{"formula": "tetragonal intermetallic TiIn₃", "sg": "I4/mmm", "case": "neutral carbon interstitial defect (Cᵢ), 36-atom cell", "xc": "HISS", "density of states N(E) averaged over approximately EF ± 0.4 eV [states/eV per atom]": 0.307}
{"formula": "monoclinic ordered In₀.₅Ga₀.₅S (010)", "sg": "C2/c", "case": "11.9 Å film", "xc": "GGA-PBEsol", "computed minimum direct band gap [eV]": 0.621}
{"formula": "orthorhombic ordered In₀.₂Ga₀.₈Sb (100)", "sg": "Imm2", "case": "6.6 Å film", "xc": "r²SCAN", "mean nearest-neighbour (NN) spacing [Å]": 2.670, "slab thickness d between the centres of the outermost atoms [Å]": 5.151, "minimum nearest-neighbour distance [Å]": 2.633}
{"formula": "AlB2-type B₂Mg (10-11)", "case": "10.6 Å film", "xc": "r2SCAN+rVV10", "surface formation energy [J/m²]": 2.10}
{"formula": "tetragonal intermetallic CaZnGa₃", "sg": "I-4m2", "case": "neutral gallium monovacancy (VGa) (5-fold site), 25-atom cell, from the pure elements", "xc": "WC", "remark": "doubtful: it includes the strain energy of another functional's geometry", "ΔEf [eV]": 1.16}
{"formula": "WMoTe4", "sg": "Pmn21", "xc": "TPSS", "density of states N(E) averaged over approximately EF ± 0.4 eV [states/eV per atom]": 0.303}
{"formula": "monoclinic C₄Hf₅N", "sg": "C2/m", "case": "neutral hafnium monovacancy (VHf) (next to 4 C and 2 N), 30-atom cell", "xc": "HISS", "density of states N(E) averaged over approximately EF ± 0.4 eV [states/eV per atom]": 0.166}
{"formula": "trigonal ordered HfS₀.₇₅Se₁.₂₅", "sg": "P3m1", "case": "tellurium atom occupying a selenium lattice site (TeSe) (site 4 of 5), 1 in 20", "xc": "r2SCAN+D3(BJ)", "ΔE_sub [eV]": 0.99}
{"formula": "spinel GeNi₂O₄", "case": "rhodium atom occupying a nickel lattice site (RhNi), 1 in 8", "xc": "PBEsol+DMFT", "largest long-lived d-shell local moment in the paramagnetic state [Bohr magnetons]": 1.884, "maximum equal-time d-shell moment [Bohr magnetons]": 1.915}
{"formula": "Ca4MgAg3", "sg": "P4/mmm", "case": "Au substituting for Ag (site 2 of 3), 1 in 12", "xc": "HSE", "density of states N(E) averaged over approximately EF ± 0.4 eV [states/eV per atom]": 0.630}
{"formula": "monoclinic Ge₂Lu₂O₇", "sg": "C2/m", "xc": "HSE", "ΔEf [eV per atom]": -2.70}
{"formula": "rhombohedral Cd₅Zn₂Se₇ (cadmium zinc selenide)", "sg": "R3m", "case": "tellurium atom occupying a selenium lattice site (TeSe) (site 3 of 7), 1 in 21", "xc": "HSE", "computed widest gap in the density of states around EF [eV]": 1.575, "computed HOMO-LUMO energy gap ΔEHL [eV]": 1.575}
{"formula": "MgPtIn", "case": "(110) film, about 11 Å thick, with Ga for the outermost In", "xc": "TM", "work function φ [eV]": 3.92}
{"formula": "tetragonal intermetallic LaRhSn₃", "sg": "I4mm", "xc": "r²SCAN", "density of states N(E) averaged over approximately EF ± 0.2 eV [states/eV per atom]": 0.342}
{"formula": "cubic intermetallic ScZrIrAg", "sg": "F-43m", "xc": "HSE", "density of states N(E) averaged over approximately EF ± 0.2 eV [states/eV per atom]": 0.653, "average band velocity magnitude at EF [10⁵ m/s]": 3.686}
{"formula": "CeRh3B", "sg": "Pm-3m", "xc": "GGA-PBEsol", "atomic volume [Å³/atom]": 14.6, "measured": "volume = 14.56 Å³/atom (diffraction)"}
{"formula": "tetragonal intermetallic Zr₂Sn (100)", "sg": "P4/nmm", "case": "6.1 Å film", "xc": "MACE-MPA-0 (machine-learned potential)", "surface formation energy [J/m²]": 1.43}
{"formula": "AlSb (aluminum antimonide)", "case": "platinum atom occupying an aluminum lattice site (PtAl), 1 in 27", "xc": "SevenNet-l3i5+D3(BJ) (machine-learned potential)", "ΔE_sub [eV]": 0.01}
{"formula": "Ga3PSb2", "sg": "P3m1", "case": "(11-20) surface, 6.3 Å film", "xc": "GGA-PBEsol", "mean nearest-neighbour (NN) spacing [Å]": 2.497, "slab thickness d between the centres of the outermost atoms [Å]": 4.927, "minimum nearest-neighbour distance [Å]": 2.326}
{"formula": "tetragonal intermetallic PtCu₄ (001)", "sg": "I4/m", "case": "5.5 Å film", "xc": "SOGGA", "density of states N(E) averaged over approximately EF ± 0.2 eV [states/eV per atom]": 0.370}
{"formula": "orthorhombic intermetallic Nb₂ZrCr", "sg": "Cmmm", "xc": "HSE", "density of states N(E) averaged over approximately EF ± 0.4 eV [states/eV per atom]": 0.762}
{"formula": "tetragonal ordered Hf₀.₅Zr₀.₅O₂ (110)", "sg": "I4₁/amd", "case": "5.3 Å film", "xc": "N12", "electron affinity [eV]": 1.89}
{"formula": "monoclinic ordered Hf₀.₄Zr₀.₆Se₀.₈Te₁.₂", "sg": "Cm", "case": "sheet, 1 layer", "xc": "rev-vdW-DF2", "remark": "doubtful: it includes the strain energy of another functional's geometry", "ΔEf [eV per atom]": -0.98}
{"formula": "Nb₂NiS₄Se₂", "case": "tellurium atom occupying a sulfur lattice site (TeS) (next to 3 Nb) in a sheet, 1 in 12", "xc": "GGA-PBEsol", "density of states N(E) averaged over approximately EF ± 0.4 eV [states/eV per atom]": 0.243}
{"formula": "monoclinic intermetallic InAu₂SnBi (001)", "sg": "C2/m", "case": "8.1 Å film", "xc": "HSE", "work function φ [eV]": 4.12}
{"formula": "cubic GeMg₂O₄", "sg": "Fd-3m", "xc": "r²SCAN", "atomic volume [Å³/atom]": 10.0, "measured": "volume = 10.01 Å³/atom (diffraction)"}
{"formula": "delafossite AgO₂Sc", "sg": "R-3m", "xc": "r²SCAN", "computed electronic band gap [eV]": 2.52, "measured": "optical gap = 3.8 eV (powder, diffuse reflectance)"}
{"formula": "monoclinic NiMo₃Al₂B₄ (nickel molybdenum aluminum boride)", "sg": "Cm", "xc": "SevenNet-l3i5 (machine-learned potential)", "speed of sound (shear waves, polycrystal) [km s⁻¹]": 3.687, "elastic Debye temperature θD [K]": 556.1}
{"formula": "LaSc2O4", "sg": "Fd-3m", "case": "neutral O interstitial, 56-atom cell", "xc": "r²SCAN", "remark": "doubtful: the average over energy may be far from the value at the Fermi level itself, and can even change the other way", "density of states N(E) averaged over approximately EF ± 0.4 eV [states/eV per atom]": 0.187}
{"formula": "hexagonal PTeY₂ (11-20)", "sg": "P6₃/mmc", "case": "6.1 Å film", "xc": "DFT-LDA", "remark": "doubtful: it includes the strain energy of another functional's geometry", "surface formation energy [J/m²]": 1.38}
{"formula": "tetragonal intermetallic Mo₂RuNi (100)", "sg": "I4/mmm", "case": "7.6 Å film", "xc": "r²SCAN", "work function φ [eV]": 4.45}
{"formula": "tetragonal La₂Ir₄CoAs₃ (lanthanum iridium cobalt arsenide)", "sg": "P-4m2", "case": "neutral iridium monovacancy (VIr) (site 1 of 3), 30-atom cell", "xc": "r²SCAN", "density of states N(E) averaged over approximately EF ± 0.4 eV [states/eV per atom]": 0.445, "spin polarisation of the electronic states near the Fermi level [%]": -13.97, "M_tot per cell [Bohr magnetons]": 7.613, "maximum local spin moment [Bohr magnetons]": 2.158}